crystal & space group & system & method & remark & result & lab value \\
\hline
Ag$_{2}$PdY$_{3}$ & P4/mmm & - & PET-MAD-S 1.6 (machine-learned potential) & without LO-TO splitting & highest Γ-point phonon frequency 158 cm-1 & - \\
Sn$_{7}$Ti$_{10}$ & P$\bar{3}$1m & (10$\bar{1}$1) facet, 8.7 Å film & DFT-HSE06 & - & density of states N(E) averaged over approximately E$_{F}$ ± 0.2 eV 0.594 states/eV per atom & - \\
AlTiZrSc & P4/nmm & (100) facet, 4.2 Å film & r2SCAN+SOC & - & surface formation energy 1.50 J/m^2 & - \\
MgBaS$_{2}$ & Pmmn & (010) facet, 12.5 Å film & DFT-HSE06 & - & surface formation energy 0.50 J/m^2 & - \\
TiCuAl2 & Cm & - & DFT-HSE06 & - & density of states N(E) averaged over approximately E$_{F}$ ± 0.4 eV 0.496 states/eV per atom & - \\
Ru$_{3}$Ca$_{2}$O$_{8}$ & P1 & vanadium-on-ruthenium substitution (site 2 of 3), 1 in 6 & TASK & - & total spin moment per cell 5 Bohr magnetons; maximum site-projected spin moment 1.664 Bohr magnetons & - \\
Li3N & P6/mmm & S substituting for N, 1 in 8 & BLYP+D3(BJ) & doubtful: the moment doesn't fit the electron count, so bands are partly filled on this k-mesh & total spin moment per cell 0.630 Bohr magnetons; maximum site-projected spin moment 0.047 Bohr magnetons & - \\
Pd$_{2}$Ge & P31m & antimony-on-palladium substitution (SbPd) (11-fold site), 1 in 18 & optB88-vdW & - & density of states N(E) averaged over approximately E$_{F}$ ± 0.4 eV 0.263 states/eV per atom & - \\
PtSiS & Pca2$_{1}$ & (100) facet, 11.5 Å film & DFT-HSE06 & doubtful: the k-points may have missed a band edge, or a crossing of bands & theoretical band gap E$_{g}$ 0.73 eV & - \\
PtCuAl & P-3m1 & - & DFT-PBEsol & - & ΔE$_{f}$ -0.63 eV/atom & - \\
Ga$_{7}$AsSb$_{6}$ & Imm2 & cadmium-on-gallium substitution (CdGa) (site 3 of 4), 1 in 14 & DFT-r2SCAN & - & lattice parameter a 4.297 angstrom; unit-cell edge length b 30.24 angstrom; unit-cell parameter c 6.076 angstrom; mean dopant-site bond length (CN = 4) 2.751 angstrom; change in average atomic volume 1.072 % & - \\
InBaSb & Pnma & (001) facet, 9.9 Å film & DFT-HSE06 & - & theoretical band gap E$_{g}$ 0.00 eV & - \\
CrTiSiN & R3m & (11-20) surface, 5.8 Å film & HISS & - & theoretical band gap E$_{g}$ 0.00 eV & - \\
SnZrTe$_{10}$ & Amm2 & - & DFT (LDA) & - & density of states N(E) averaged over approximately E$_{F}$ ± 0.4 eV 0.424 states/eV per atom & - \\
NiTiBaAs$_{2}$ & I$\bar{4}$m2 & neutral antisite nickel on the titanium sublattice (NiTi), 25-atom cell, from the pure elements & MACE-MPA-0 (machine-learned potential) & - & E$_{form}$ 1.49 eV & - \\
BaSi2 & P4332 & - & AM05 & doubtful: it includes the strain energy of another functional's geometry & ΔE$_{f}$ -0.39 eV/atom & BaSi2 (Pnma): formation enthalpy = -140 kJ/mol, or -0.484 eV/atom (powder, Knudsen effusion vapour pressures) \\
Ni$_{2}$NbSi$_{2}$ & I4/mmm & copper-on-nickel substitution (CuNi), 1 in 10 & r2SCAN+rVV10 & - & substitution energy E$_{sub}$ 0.78 eV & - \\
yttrium phosphate & P6$_{2}$22 & - & DFT (LDA) & doubtful: it includes the strain energy of another functional's geometry & ΔE$_{f}$ -3.14 eV/atom & - \\
Cu3Sn2Bi & P63/mmc & Sb substituting for Sn, 1 in 12 & DFT-r2SCAN & - & lattice parameter a 4.226 angstrom; unit-cell parameter c 15.22 angstrom; mean dopant-site bond length (CN = 6) 2.722 angstrom; change in average atomic volume 0.256 % & - \\
Zn$_{4}$FeZr$_{5}$ & P4/mmm & - & PET-OMat-S (machine-learned potential) & - & modulus of rigidity (Hill average) 27.28 GPa; Young's modulus (Voigt–Reuss–Hill average) 75.55 GPa; c$_{11}$ 141.1 GPa; c$_{12}$ 88.92 GPa; c$_{13}$ 98.13 GPa; c$_{33}$ 128.8 GPa & - \\
chalcopyrite CuBSe$_{2}$ & - & germanium-on-boron substitution (GeB), 1 in 8 & mBJ & - & theoretical largest eigenvalue gap in the neighborhood of the Fermi level 0.832 eV; theoretical ε(lowest unoccupied) − ε(highest occupied) 0.000 eV & - \\
AgPdSr$_{2}$ & - & slab model of the (110) surface, about 13 Å thick, with Cu for the outermost Ag & DFT (LDA) & - & electron work function 1.77 eV & - \\
Hf3Se & I-4 & (110) surface, 15.3 Å film & AM05 & - & electron work function 2.90 eV & - \\
Mn$_{4}$MoV & F$\bar{4}$3m & neutral vacant molybdenum site (Va$_\text{Mo}$), 24-atom cell, from the pure elements & MACE-MPA-0 (machine-learned potential) & - & E$_{form}$ 3.36 eV & - \\
Ba$_{2}$Se$_{3}$ & I4$_{1}$md & (110) facet, 12.8 Å film & DFT-PBEsol & - & E$_{vac}$ − E$_{VBM}$ 4.63 eV & - \\
W$_{3}$TaN$_{4}$ & P$\bar{6}$m2 & - & vdW-DF3-opt2 & doubtful: it includes the strain energy of another functional's geometry & ΔE$_{f}$ -0.56 eV/atom & - \\
Sn$_{6}$Au$_{2}$NiPd$_{6}$ & P3m1 & - & DFT-r2SCAN & - & density of states N(E) averaged over approximately E$_{F}$ ± 0.4 eV 0.373 states/eV per atom & - \\
α-Ti$_{3}$C$_{2}$Si & - & aluminum-on-titanium substitution (AlTi) (6-fold site), 1 in 24 & rMS-RPBEl & doubtful: it includes the strain energy of another functional's geometry & substitution energy E$_{sub}$ 2.83 eV & - \\
PtNi3Si4 & P21/m & (010) surface, 8.5 Å film & DFT-PBEsol & - & density of states N(E) averaged over approximately E$_{F}$ ± 0.2 eV 0.323 states/eV per atom & - \\
Zr2Ir2NiCuAl2 & P-4m2 & - & HSEsol & - & density of states N(E) averaged over approximately E$_{F}$ ± 0.4 eV 0.501 states/eV per atom & - \\
Pt3AgAu & Cm & - & DFT-PBEsol & - & ΔE$_{f}$ 0.00 eV/atom & - \\
Al$_{3}$GaBAs$_{5}$ & R3m & (11$\bar{2}$0) facet, 5.8 Å film & DFT-HSE06 & - & theoretical band gap E$_{g}$ 0.44 eV & - \\